Within DFT (PBE), GaAl2P3 (space group P3m1, no. 156) is found to have a theoretical band gap of 1.61 eV.
Rb2SnBr3I3 (space group Fmm2) was studied in PET-MAD-S 1.6 (machine-learned potential), where its volume equals 39.1 Å³/atom.
Ta2O5 (space group Pmmn) was studied in PET-OMat-S+D3(BJ) (machine-learned potential) (remark: doubtful), where its volume equals 14.0 Å³/atom. In the lab, Ta2O5 (Pmmm) shows a volume of 12.73 Å³/atom (diffraction).
Within MACE-MPA-0 (machine-learned potential), MgZrTa2O8 (space group P2, no. 3) is found to have a bulk modulus of 155 GPa.
LiSn2As2 (space group R-3m) was studied in DFT-LDA (remark: without LO-TO splitting), where its highest zone-center phonon equals 264 cm-1.
Within r²SCAN+D4, Mg2ZnO3 (space group P-3m1, no. 164) (remark: without LO-TO splitting) is found to have a highest zone-center phonon of 640 cm-1.
Within WC, W2Mo5 (space group C2/m, no. 12) (under uniaxial strain of -1.5% in the [001] direction) is found to have a theoretical band gap of 0.00 eV.
cubic lead hafnium oxide (space group Pm-3m, no. 221) was studied in HSE06 hybrid DFT, where its theoretical smallest direct gap equals 3.509 eV. Measurements on PbHfO3 (perovskite, Pbam) find a band gap of 3.4 eV (optical measurement).
Within DFT-LDA, an ultrathin sheet of BiSbSe3 (under an in-plane biaxial strain of -1%) is found to have an energy relative to the unstrained cell of 1.756 meV/atom and a mean in-plane stress, positive in tension of -1.019 N/m.
Within MACE-MPA-0 (machine-learned potential), CdHgZnSe3 (space group Imm2, no. 44) (under uniaxial strain of -2.25% in the [100] direction) is found to have an energy relative to the unstrained cell of 2.012 meV/atom and a uniaxial stress, positive in tension of -1.019 GPa.
Within DFT-LDA, zirconium silicon telluride (space group P4/nmm, no. 129) (remark: doubtful: it relaxed to a cell whose proportions differ from the given one's by over 8%) is found to have a shear modulus (Hill average) of 51.04 GPa, a Young's modulus (Hill average) of 122.0 GPa, an elastic constant C11 of 207.6 GPa, an elastic constant C12 of 52.60 GPa, an elastic constant C13 of 53.65 GPa and an elastic constant C33 of 46.97 GPa.
SnGeSi2O8 (space group P3m1, no. 156) was studied in DFT (PBE) (remark: doubtful: it includes the strain energy of another functional's geometry), where its formation energy equals -1.84 eV/atom.
Within DFT-LDA, BaSrNb2O6 (space group Fm-3m, no. 225) is found to have a density of states within about 0.2 eV of the Fermi level of 0.239 states/eV per atom.
Within rev-vdW-DF2, PtPdTe4 (space group P21/c, no. 14) is found to have a mean distance from the Te site to its 3 nearest neighbours of 2.743 Å.
Ga5InN4As2 (space group P3m1, no. 156) was studied in r2SCAN meta-GGA, where its density equals 5.955 g/cm³, its mean distance to the nearest neighbour equals 2.049 Å, its lattice constant a equals 3.258 Å, its lattice constant c equals 20.31 Å and its mean distance from the In site to its first shell of neighbours equals 2.331 Å.
WZ gallium(III) arsenide (under 1 GPa) was studied in DFT (PBE), where its lowest optical phonon at the zone centre (negative if imaginary) equals 53.84 cm⁻¹.